| Crystal | Space group | Case | Functional | Remark | Highest phonon wavenumber at q = 0 (without LO–TO splitting) [1/cm] | experiment |
|---|---|---|---|---|---|---|
| wurtzite AlAs | P6$_3$mc | - | revPBE+D3(BJ) | without LO-TO splitting | 377 | AlAs (zinc blende, F-43m): highest zone-centre phonon 363 cm⁻¹ (Raman) |
| AuGa2 | Fm-3m | - | SevenNet-0 (machine-learned potential) | without LO-TO splitting | 114 | - |
| FeTe | - | two-dimensional (2D) nanosheet | GGA-PBEsol | without LO-TO splitting | 278 | - |
| zinc-blende AlP | - | uniaxially strained by +1.5% along [001] | GGA-PBE | without LO-TO splitting | 426 | unstrained AlP (F-43m): zone-centre TO phonon 440.3 cm⁻¹ |
| 4H-ZnS | P63mc | -1.5% biaxial strain in the (0001) plane | PBE+D3(BJ) | without LO-TO splitting | 358 | unstrained ZnS (F-43m): highest zone-centre phonon 277 cm⁻¹ (Raman scattering at room temperature) |
| HfNF | F-43m | - | vdW-DF-C09 | without LO-TO splitting | 538 | - |
| Ge$_2$HfTiO$_6$ | Amm2 | - | MACE-MPA-0 (machine-learned potential) | without LO-TO splitting | 656 | - |
| ScCdInO$_4$ | R3m | - | SevenNet-0 (machine-learned potential) | without LO-TO splitting | 533 | - |
| BaMgFeH$_6$ | F$\bar{4}$3m | - | GGA-PBEsol | without LO-TO splitting | 1695 | - |
| VPd$_3$ | Pm$\bar{3}$m | - | MACE-MPA-0 (machine-learned potential) | without LO-TO splitting | 213 | - |
| In$_2$PAs | Pm | - | PET-OMat-S (machine-learned potential) | without LO-TO splitting | 303 | - |
| In$_2$GaSe$_3$ | P$\bar{3}$m1 | - | PET-OMAD-S (machine-learned potential) | without LO-TO splitting | 137 | - |
| Cu2PbGeS4 | I-4 | -2.4% biaxial strain in the (001) plane | PET-MAD-S 1.6 (machine-learned potential) | without LO-TO splitting | 343 | - |
| ZnSiN$_2$ | P3m1 | - | GGA-PBEsol | without LO-TO splitting | 999 | - |
| CuAu-I ordered GaInAs$_2$ | P$\bar{4}$m2 | at 1.5 GPa | LDA | without LO-TO splitting | 253 | - |
| Al$_3$PAs$_2$ | P3m1 | (0001) plane strained biaxially by +1.2% | GGA-PBEsol | without LO-TO splitting | 422 | - |
| Ga$_3$PAsSb | Cm | - | GGA-PBEsol | without LO-TO splitting | 350 | - |
| GaAlAsSb | C2/m | - | PET-OMAD-S (machine-learned potential) | without LO-TO splitting | 202 | - |
| tungstenite (WS$_2$) | P6$_3$/mmc | uniaxially strained by -2.25% along [11$\bar{2}$0] | GFN1-xTB (tight binding) | doubtful: it relaxed to a cell whose proportions differ from the given one's by over 8%; without LO-TO splitting | 455 | WS2 (P63/mmc): highest zone-centre phonon 438 cm⁻¹ (at 300 K, by infrared reflectance, on a pressed pellet) |
| CH | P$\bar{3}$m1 | [11$\bar{2}$0]–[1$\bar{1}$00] shear strain: +4.5% | PBE+D3(BJ) | without LO-TO splitting | 2914 | - |
| TlYSn2O6 | I-42m | - | MACE-MPA-0 (machine-learned potential) | without LO-TO splitting | 640 | - |
| GeSiO4 | Cmmm | on the lattice of SnSiO4 | GGA-PBE | without LO-TO splitting | 692 | - |
| Pb$_3$MgO$_4$ | P4/mmm | - | LDA | without LO-TO splitting | 586 | - |
| LaHfFe4Si4 | C2/m | - | SevenNet-0 (machine-learned potential) | without LO-TO splitting | 430 | - |
| InGaN2 | P3m1 | +1.5% uniaxial strain along [1-100], other dimensions held | GGA-PBEsol | without LO-TO splitting | 634 | - |
| Al$_3$InAs$_4$ | P$\bar{4}$3m | uniaxial [110] strain of +1%, laterally clamped | GGA-PBE | without LO-TO splitting | 349 | - |
| Cd2ZnS2Se | I-4m2 | +1% biaxial strain in the (001) plane | r²SCAN | without LO-TO splitting | 293 | - |
| AgCoO$_2$ | R$\bar{3}$m | - | PBE+U | without LO-TO splitting | 575 | - |
| δ-AuSn | P6$_3$/mmc | uniaxially strained by +2% along [11$\bar{2}$0] | GGA-PBEsol | without LO-TO splitting | 162 | - |
| Na2LiClBr2 | P3m1 | - | PET-MAD-S 1.6 (machine-learned potential) | without LO-TO splitting | 299 | - |
| Hg2NBr | R3m | at 2 GPa | PET-OMat-S+D3(BJ) (machine-learned potential) | without LO-TO splitting | 452 | - |
| ZnIn$_2$Se$_4$ | I$\bar{4}$ | +2.25% (001) biaxial strain, out-of-plane dimension fixed | r²SCAN | without LO-TO splitting | 203 | - |